Calculated properties

Q: What does LDA give for CuLaSn (F$\bar{4}$3m)?
A: The volume is 23.7 Å³/atom.

Q: What does r2SCAN give for PPt$_{4}$Si (R$\bar{3}$m)?
A: The volume is 15.5 Å³/atom.

Q: What does LAK give for GaSbTi$_{6}$ (Pm$\bar{3}$)?
A: The volume is 17.6 Å³/atom.

Q: What does SevenNet-0 (machine-learned potential) give for BiCu$_{2}$Sn$_{4}$ (R$\bar{3}$m)?
A: The volume is 25.0 Å³/atom.

Task: estimate the r2SCAN result for Ag$_{2}$FeInO$_{4}$ (C2/m).
Answer: volume 13.6 Å³/atom

Task: estimate the BEEF-vdW result for Cs2BaCd2Se4 (C2/m) (+1.2% uniaxial strain along [100]).
Answer: volume 37.9 Å³/atom

Experiment gives Fe3Pt (Pm-3m) a volume of 14.49 Å³/atom (diffraction).
Q: What does MS-B86bl give for L12-ordered Fe$_{3}$Pt?
A: The volume is 12.9 Å³/atom.

Q: What does r2SCAN give for AlCu$_{2}$S$_{2}$Se$_{2}$Tl (P1)?
A: The volume is 21.8 Å³/atom.

Q: What does PET-OMat-S (machine-learned potential) give for InGaN2 (P-4m2) (at 10 GPa)?
A: The volume is 13.0 Å³/atom.

Q: What does PBEsol give for FeGaGe (F-43m)?
A: The volume is 14.6 Å³/atom.

Task: estimate the PBEsol result for CoPdNi2N (P4/mmm) (remark: not the ground state).
Answer: volume 10.5 Å³/atom

Q: What does HSE06 give for Bi$_{2}$SnZn (I$\bar{4}$2d)?
A: The volume is 34.8 Å³/atom.

Q: What does HSE06 give for InIr$_{2}$Ti (I4/mmm)?
A: The volume is 15.5 Å³/atom.

When unstrained BaBr2 (Pnma) is measured, the volume is 33.90 Å³/atom (diffraction).
Q: What does PBEsol give for hexagonal BaBr$_{2}$ (+3% uniaxial strain along [1-100])?
A: The volume is 32.8 Å³/atom.

Task: estimate the r²SCAN+D3(BJ)-ATM result for KS$_{3}$Sn (P$\bar{1}$).
Answer: volume 26.6 Å³/atom

Q: What does MACE-MPA-0 (machine-learned potential) give for SiTa (Cmcm)?
A: The volume is 14.9 Å³/atom.

Task: estimate the HSE06 result for Au$_{5}$Ni (Cmmm).
Answer: volume 16.4 Å³/atom

In the lab, unstrained Ba2LaNbO6 (C2/m) shows a volume of 16.10 Å³/atom (diffraction).
Task: estimate the PBEsol result for Ba2LaNbO6 (C2/m) (+2% uniaxial strain along [100]).
Answer: volume 15.9 Å³/atom

Q: What does PET-MAD-S 1.6 (machine-learned potential) give for Cd2Zn2Se3Te (C2)?
A: The volume is 27.0 Å³/atom.

In the lab, unstrained Mn (I-43m) shows a volume of 12.20 Å³/atom (diffraction).
Q: What does PET-OMAD-S (machine-learned potential) give for Mn (R$\bar{3}$m) (-2% biaxial strain in the (0001) plane)?
A: The volume is 10.1 Å³/atom.

Task: estimate the r2SCAN result for Cs$_{2}$H$_{9}$RbZn$_{3}$ (R$\bar{3}$m).
Answer: volume 14.3 Å³/atom

Q: What does MS1 give for AcHgIO$_{6}$ (P312)?
A: The volume is 15.8 Å³/atom.

Q: What does LDA give for zinc-blende GaSb (F-43m)?
A: The volume is 27.6 Å³/atom.

Experiment gives B2Ti (P6/mmm) a volume of 8.59 Å³/atom (diffraction).
Task: estimate the r2SCAN result for AlB2-type B$_{2}$Ti (P6/mmm).
Answer: volume 8.5 Å³/atom

As measured, O3Rb2Te (C2/m) has a volume of 22.73 Å³/atom (diffraction).
Task: estimate the r2SCAN result for O$_{3}$Rb$_{2}$Te (P321).
Answer: volume 23.0 Å³/atom

In experiments on In2Se4Zn (I-4), the volume is 26.60 Å³/atom (diffraction).
Task: estimate the LDA result for In$_{2}$Se$_{4}$Zn (P$\bar{4}$2m).
Answer: volume 25.6 Å³/atom

Q: What does HISS give for Ge$_{2}$Si$_{3}$Sn$_{5}$ (Imm2)?
A: The volume is 27.1 Å³/atom.

Q: What does r²SCAN+rVV10 give for AlBaIn$_{3}$ (I4mm)?
A: The volume is 27.8 Å³/atom.

Q: What does mBEEF give for Sc$_{2}$TiZn (P4/mmm)?
A: The volume is 19.8 Å³/atom.

Task: estimate the r2SCAN result for LiTe (P$\bar{1}$).
Answer: volume 27.8 Å³/atom

Task: estimate the mBEEF result for Ag$_{2}$B (Fm$\bar{3}$m).
Answer: volume 14.5 Å³/atom

Task: estimate the PET-OMat-S (machine-learned potential) result for BaCuSn (P4/nmm).
Answer: volume 29.3 Å³/atom